According to PET-OMat-S (machine-learned potential), Al₅InWO₁₂ (space group P1, No. 1) (+1% biaxial strain in (001), no Poisson relaxation) has an energy relative to the unstrained structure of 2.806 meV atom⁻¹ and a half-trace of the in-plane stress tensor (compression negative) of 4.397 GPa.
According to PBEsol, Li2CdZnF6 (space group R3) has a unit-cell edge length a of 5.229 Å, a lattice constant c of 14.07 Å, a density of 4.569 g/cm3, a mean NN distance of 1.974 Å, a d_min(Zn–first shell) of 2.009 Å and a d_max from Zn to its first coordination shell of 2.085 Å.
At the PBE level, CsPbClBr₂ (space group P4/mmm, No. 123) (at a pressure of 0.5 GPa) shows a volumetric change of -2.365 %.
At the PBE+D3(BJ) level, GaB₃N₂P₂ (space group Pmm2, No. 25) shows an E_form of -0.06 eV atom⁻¹.
According to PBE, a nanosheet of ZnGeCl₆ has a conduction band minimum below the vacuum level of 5.19 eV.
According to PBE+D3(BJ), rhombohedral Bi₂Se₃ has an elastic stiffness constant C33 of 45.65 GPa and an elastic stiffness constant C44 of 28.67 GPa.
According to PBE+D3(BJ), epsilon-InSe (+3% (0001) biaxial strain) has a perpendicular strain ε⊥ along the (0001) normal of -2.557 %.
According to r2SCAN, Mg₃SeTe₂ (space group C2/m, No. 12) has an E_form of -1.11 eV atom⁻¹.
According to PBEsol, AgZn2GaO4 (space group P2/m) (at 4 GPa) has an atomic volume of 11.0 Å³/atom.
At the SevenNet-l3i5 (machine-learned potential) level, VNiP (space group F4̄3m, No. 216) shows an E_form of -0.38 eV atom⁻¹.
Experiment gives C (diamond, Fd-3m) a highest zone-centre phonon of 1332 cm⁻¹ (single crystal, Raman). According to PET-MAD-S 1.6 (machine-learned potential), 4H diamond (C) (remark: without LO-TO splitting) has a maximum zone-center phonon frequency (no LO-TO splitting) of 1300 1/cm.
At the PET-OMat-S (machine-learned potential) level, RuV2NbO8 (space group Cm) shows a bulk elastic modulus of 154 GPa.
According to PBE+D3, LaBi₃ (space group Pm3̄m, No. 221) (remark: doubtful) has a Fermi-surface average of vF of 8.424 10⁵ m/s.
As measured, PrO2 (Fm-3m) at ambient pressure has an optical gap of 2.0 eV (from O 2p to Pr 4f states, at an unstated temperature, by diffuse reflectance). At the HSE03 level, cubic PrO₂ (at a pressure of 4 GPa) shows a calculated VBM–CBM gap of 0.00 eV.
According to MACE-MPA-0+D3(BJ) (machine-learned potential), YSc₂N₃ (space group C2/m, No. 12) (+1.5% biaxial strain in (001), no Poisson relaxation) (remark: without LO-TO splitting) has a maximum zone-center phonon frequency (no LO-TO splitting) of 610 1/cm.
According to PBE, TiSnSi₂O₈ (space group Immm, No. 71) has a bulk elastic modulus of 220 GPa.
At the WC level, LaCuO3 (space group Pm-3m) (started as P4/mmm) (remark: doubtful: it includes the strain energy of another functional's geometry) shows an E_form of -2.07 eV atom⁻¹.
At the revPBE level, ZrN (space group P6₃/mmc, No. 194) (B4-type starting model) shows an average DOS within approximately ±0.4 eV of the Fermi level of 0.430 states/eV per atom and a ΔE relative to the NiAs-type structure of -195.9 meV atom⁻¹.
At the PBEsol level, Mg₃CdO₄ (space group Cm, No. 8) (at a pressure of 6 GPa) shows a d_max from Cd to its first coordination shell of 2.245 Å and a volumetric change of -4.265 %.
According to LDA, TiNbN2 (space group R-3m) (remark: doubtful: it includes the strain energy of another functional's geometry) has a total energy with respect to the Pmm2 structure of -127.7 meV atom⁻¹.
According to PET-OMat-S (machine-learned potential), CdHgTe2 (space group P3m1) has an atomic volume of 36.7 Å³/atom.
When CsI (Pm-3m) is measured, the volume is 47.62 Å³/atom (diffraction). According to r2SCAN, B1 CsI has an atomic volume of 59.1 Å³/atom.
At the WC level, Ru2Co3Cu5 (space group P-6m2) (remark: doubtful: it includes the strain energy of another functional's geometry) shows an E_form of 0.13 eV atom⁻¹.
According to r2SCAN, Ta₃W₂C₅ (space group R3̄m, No. 166) (-1.5% (0001) biaxial strain) has a unit-cell edge length a of 3.084 Å, a lattice constant c of 38.81 Å, a density of 15.13 g/cm3, a mean NN distance of 2.190 Å, a d_min(Ta–first shell) of 2.208 Å and a d_max from Ta to its first coordination shell of 2.218 Å.
At the PBEsol level, HfZrTi₂O₈ (space group P4̄m2, No. 115) shows an atomic volume of 12.7 Å³/atom.
At the CHGNet 0.3.0 (machine-learned potential) level, Ru₄Ir₃ (space group P3m1, No. 156) (+1.5% uniaxial strain parallel to [112̄0]) shows an atomic volume of 14.2 Å³/atom.
At the PBEsol level, SnGe₈Si (space group Cm, No. 8) shows an atomic volume of 23.6 Å³/atom.
At the PBE0@PBE level, spinel Y2CdS4 (space group Fd-3m) shows a calculated minimum direct band gap of 2.833 eV.
According to PBEsol, a nanosheet of TaSnSe₄ has an average DOS within approximately ±0.2 eV of the Fermi level of 0.446 states/eV per atom.
According to PET-OMAD-S (machine-learned potential), Ge₃Si₃N₈ (space group C2, No. 5) (+1.5% (100) biaxial strain) has an atomic volume of 10.6 Å³/atom.
At the WC level, Ag₅Pb₂O₆ (space group P3̄1m, No. 162) (-1.5% (112̄0) biaxial strain) shows an average DOS within approximately ±0.4 eV of the Fermi level of 0.118 states/eV per atom.
According to PBEsol, Sr3PCl3 (space group Pm-3m) (on the lattice of Ca3PCl3) has a softest optical mode frequency at q = 0 (negative if unstable) of -27.42 1/cm and a refractive index difference ne − no of 0.000.